0.25 ML O(hcp)/Ru(0001)-(2×2), Ru atom (in C9H9O3Ru; bonded to 7 C) of the adsorbed product of the step Ru(dmbd)(CO)3 → C9H9O3Ru* + H* (Ru(dmbd)(CO)3 dissociates at a C-H bond of one of the diene's methyls; dmbd = 2,3-dimethylbutadiene), coverage 0.99 per nm² / RPBE ΔSCF on r2SCAN+rVV10 geometries (remark: not checked against measurements; the product may have lower forms; less sure for a transition metal in a compound) / core-level Ru 3d5/2 binding-energy shift (relative to Ru bonded to 7 C in gaseous Ru(dmbd)(CO)3, after adding the adsorbate-free surface's work function): -1.34 eV
tetragonal CaCo2Si2 in I4/mmm, no. 139, r2SCAN structure / PBEsol + Boltzmann transport with a constant mean free path (remark: the same calculation in r2SCAN missed its lab check) / ordinary weak-field Hall coefficient at 295 K (negative if electron-like) (field along a): 1.58 ×10⁻¹⁰ m³/C / ordinary weak-field Hall coefficient at 295 K (negative if electron-like) (field along c): -5.02 ×10⁻¹⁰ m³/C / ordinary weak-field Hall coefficient at 295 K (negative if electron-like) (averaged over directions): -0.616 ×10⁻¹⁰ m³/C
gas-phase dissociative ionization e⁻ + SeHMe → SeH + CH3⁺ + 2 e⁻ / r2SCAN-D4//ωB97X-D3(BJ) (remark: not checked against measurements) / thermochemical threshold energy at 0 K: 12.64 eV
tetragonal ZrNi2Si2 in I4/mmm, no. 139 / PBEsol / lattice constant a: 3.7296 Å / lattice constant c: 9.6383 Å; vs experiment: a = 3.75, c = 9.68 Å (diffraction)
zinc blende SiGe, Si-site Hg, an ordered alloy, net spin 2 μB at charge 0 and 1 μB at charge -1 / HSE06 (remark: the spin is unsure; the carrier changes its orbital on the way; such barriers missed their lab check, and real ones can be far lower) / Marcus capture barrier (electron capture at charge 0): 1.11 eV
monoclinic HfZrO4 in Pc, no. 7, interstitial H next to a Zr monovacancy, polar orthorhombic phase, Hf and Zr in alternate (001) planes, charge -1 / r2SCAN (remark: such values missed their lab check) / initial-state O 1s binding-energy shift from the perfect crystal (one atom 1.6 Å from the defect's centre): 0.58 eV / initial-state O 1s binding-energy shift from the perfect crystal (one atom 1.9 Å from the defect's centre): 1.18 eV / initial-state O 1s binding-energy shift from the perfect crystal (one atom 2.0 Å from the defect's centre): -0.85 eV / initial-state O 1s binding-energy shift from the perfect crystal (one atom 2.3 Å from the defect's centre): -0.71 eV / initial-state O 1s binding-energy shift from the perfect crystal (one atom 2.4 Å from the defect's centre): 1.90 eV / initial-state O 1s binding-energy shift from the perfect crystal (one atom 2.8 Å from the defect's centre): 0.01 eV
cubic Si in Fd-3m, no. 227, interstitial Co at the (111) extrinsic stacking fault, charge +1 / r2SCAN / Bader charge of Co (on the lowest site in or beside the fault): 0.26 e / distance from Co to its nearest atom (on the lowest site in or beside the fault): 2.414 Å / Bader charge of Co (far from the fault): 0.27 e / distance from Co to its nearest atom (far from the fault): 2.414 Å
Si-O bond scission in Si(CH3)3-OSiH3 (low-k OSG cluster model) by aqueous HF in the presence of HCl, 3 further explicit waters, etchant at 1 mol/L, its parts already together, direct path with no adduct / ωB97M-V/SMD//B3LYP-D4 (remark: this method missed its lab check) / Gibbs energy barrier at 25 °C (largest rise from the reactants or any minimum reached first): 79.8 kJ/mol / log10 of the Eyring rate per bond in s⁻¹ (25 °C, 1 mol/L of preassociated etchant): -1.2
gas-phase reaction SnCl3(OEt) → SnHCl3 + MeCHO / r2SCAN-D4//PBE0-D3(BJ) (remark: not checked against measurements) / activation enthalpy at 298 K (one step): 186.9 kJ/mol
clean MgO(100), reaction Mg* + SiCl4(g) → [1 Si in Mg's place, with 2 Cl adsorbed]* + MgCl2(g) at a top Mg atom (originally bonded to 5 O), 1.41 nm² cell / rev-vdW-DF2//r2SCAN+rVV10 (remark: not checked against measurements) / reaction energy of the conversion: -0.25 eV
gaseous RuCl4, name: ruthenium tetrachloride / ωB97M-V without VV10//ωB97X-D3(BJ) (remark: not checked against measurements; a ground state's spin is unsure) / mean static electronic polarizability: 15.6 Å³
SiH2Cl2 adsorbed on hydroxylated bixbyite In2O3(111), with 3.4 bridging OH per nm², coverage 0.56 per nm², intact / r2SCAN+rVV10 (remark: not checked against measurements; a bond of the surface opens) / adsorption energy (negative if bound): -1.71 eV
metal–ferroelectric–metal stack (P4mm KNbO3 (001) film, TiN (001) electrodes, short-circuited), 17 cation planes thick, ending in NbO2, rock-salt TiN strained to fit the film, abrupt single-domain model, planes counted from the interface that the polarization points away from / r2SCAN+rVV10 (remark: not checked against measurements; the electrode is strained by up to 6.0%) / out-of-plane polar cation-anion offset in cation plane 7: 0.16 Å / out-of-plane polar cation-anion offset in cation plane 8: 0.09 Å / out-of-plane polar cation-anion offset in cation plane 9: 0.14 Å / out-of-plane polar cation-anion offset in cation plane 10: 0.08 Å / out-of-plane polar cation-anion offset in cation plane 11: 0.13 Å / out-of-plane polar cation-anion offset in cation plane 12: 0.07 Å
cubic Pd in Fm-3m, no. 225, in tension along [110], other stresses relaxed / RPBE (remark: the same calculation in r2SCAN missed its lab check) / ideal tensile strength (first peak of the true stress): 3.50 GPa
SiO2 on Si(001) (model 2), Si dangling bond (backed by three Si, a centre of the Pb family) near the interface, 1.1 Å into the Si from interface 1, total charge 0, reaction: Si-H → H in one of that atom's back bonds / r2SCAN + harmonic transition-state theory (remark: one path at one site in one model; only H's modes are counted, with one too many at the saddle; no tunnelling; the same calculation in HSE06 missed its lab check) / kinetic isotope effect on the forward rate, hydrogen over deuterium (at 125 °C): 1.2 / kinetic isotope effect on the forward rate, hydrogen over deuterium (at 400 °C): 1.1 / kinetic isotope effect on the reverse rate, hydrogen over deuterium (at 125 °C): 1.0 / kinetic isotope effect on the reverse rate, hydrogen over deuterium (at 400 °C): 1.0
hexagonal TaN in P-6m2, no. 187, freestanding 1.01-nm-thick (0001)-oriented thin film, 7 atomic layers, both faces Ta-terminated, 300 K, current along [11-20] / r2SCAN (remark: not checked against measurements; magnetic here, unlike the bulk, perhaps spuriously; functionals differ widely on its moments; another spin state competes) / ballistic conductance per width: 6.48 G₀/nm / ballistic conductance per cross-sectional area: 0.497 ×10¹⁵ S/m² / ratio to the bulk's ballistic conductance per area: 13.9 / ratio to the bulk's conductivity (at the same constant relaxation time): 13.5 / share of the ballistic conductance in the majority spin channel: 18 %